Calculated properties

KBaIrH6 in F-43m was studied in DFT (r2SCAN), where its crystal density equals 4.83 g/cm³, its energy relative to competing phases equals -52 meV/atom and its cohesive energy E_c equals 3.32 eV/atom.
Within DFT (r2SCAN), MgPtSn in P6̄2m is found to have a ΔH_f of -0.65 eV/atom.
calcium iodide (CaI₂) in P3̄m1 was studied in HSE06+D3, where its magnetic moment per atom equals 0.00 μ_B/atom.
Within hybrid DFT (HSE06), Cr₂SeS₂ in C2/m is found to have a theoretical E_g^dir of 0.51 eV.
Within DFT (r2SCAN), Cs₂TiP₂ in Ibam is found to have an average volume per atom of 35.4 Å3/atom.
Within DFT (r2SCAN), SrMg₅Sn₃ in P4/mmm is found to have an energy relative to competing phases of 76 meV/atom and a DOS(E_F) of 0.26 per eV per atom.
TiTcOsSb in P4/nmm was studied in r2SCAN+rVV10, where its crystal density equals 12.32 g/cm³, its energy relative to competing phases equals 77 meV/atom, its cohesive energy E_c equals 6.05 eV/atom and its DOS(E_F) equals 0.03 per eV per atom.
LiWO₃F in C2/m was studied in hybrid DFT (HSE06), where its theoretical bandgap equals 5.48 eV.
RaBaBi in I4/mmm was studied in r2SCAN with the coupling to phonons, where its r2SCAN Sommerfeld coefficient equals 3.66 mJ/(mol K²).
InHSe₂ in Cmc2₁ was studied in r2SCAN with independent particles and vdW-DF-cx's gap, where its ion-clamped dielectric constant within the independent-particle approximation (IPA) equals 7.72 and its spread in the absorption edge across light polarizations equals 0.37 eV.
Experiment gives CdAl2O4 (Fd-3m) a formation enthalpy of -1917 kJ/mol, or -2.838 eV/atom (298 K, Kubaschewski's thermochemical tables). Within DFT (r2SCAN), spinel cadmium aluminate in Fd3̄m is found to have a ΔH_f of -2.69 eV/atom.
LiIr in R3m was studied in DFT (r2SCAN), where its ΔH_f equals -0.26 eV/atom.
Within hybrid DFT (HSE06), Li₂GeSe₃ in Cmc2₁ is found to have a theoretical bandgap of 1.45 eV.
Ti₃NbAu₂C₂ in P3m1 was studied in DFT (r2SCAN), where its magnetic moment per atom equals 0.00 μ_B/atom.
Within r2SCAN+rVV10, LiSrAs in Pnma is found to have a m*_DOS,e of 0.66 m₀, a m*_e along the lightest axis of 0.23 m₀, a largest principal value of the conduction-band effective mass tensor of 1.32 m₀, a splitting between the lowest and next conduction bands at the conduction band minimum of 0.47 eV, a density of states effective mass of holes m_dh of 0.55 m₀ and a m_h* along the lightest direction of 0.27 m₀.
Within r2SCAN+rVV10, Be₃PoBr₄ in P1 is found to have a crystal density of 4.66 g/cm³, an energy relative to competing phases of 86 meV/atom and a cohesive energy E_c of 3.30 eV/atom.